orthorhombic ordered Cs0.5Li0.5CuBr2 (I222, no. 23), -1% axial strain in the [100] direction | DFT (r2SCAN) | volume 32 Å3/atom
YIrSi3 (I4mm) | optB86b-vdW+U | volume 17 Å3/atom
Te2Se (R3m), -1.2% biaxial strain in the (0001) plane | r2SCAN+D3(BJ) | volume 30 Å3/atom
rhombohedral Fe2LiIO6 (R3, no. 146) | DFT (r2SCAN) | volume 11 Å3/atom
Ca2Rh3Al (R-3m) | DFT (r2SCAN) | volume 18 Å3/atom
triclinic zinc monoarsenide (ZnAs) (P-1, no. 2) | DFT-LDA | volume 20 Å3/atom; vs experimental value: ZnAs (Pbca): volume = 19.46 Å³/atom (100 K, diffraction)
cubic AlPtAuMg (F-43m, no. 216) | rVV10 | volume 16 Å3/atom
C49 hafnium digermanide | HISS | volume 18 Å3/atom; vs experimental value: volume = 18.03 Å³/atom (diffraction)
trigonal Nb2SrBa3O9 (P-3m1, no. 164), -3% equibiaxial strain in (10-10) | r2SCAN+D3(BJ)+SOC | volume 15 Å3/atom; vs experimental value: unstrained Nb2SrBa3O9 (P63/mmc): volume = 16.33 Å³/atom (diffraction)
Cu (R-3m) | TM | volume 11 Å3/atom; vs experimental value: Cu (Fm-3m): volume = 11.50 Å³/atom (diffraction)
α-GeTe (R3m) | PET-MAD-S 1.6 (machine-learned potential) | volume 28 Å3/atom; vs experimental value: GeTe (Fm-3m): volume = 27.16 Å³/atom (diffraction)
tetragonal InLuY2O (P4/mmm, no. 123) | r2SCAN+D3(BJ)-ATM | volume 21 Å3/atom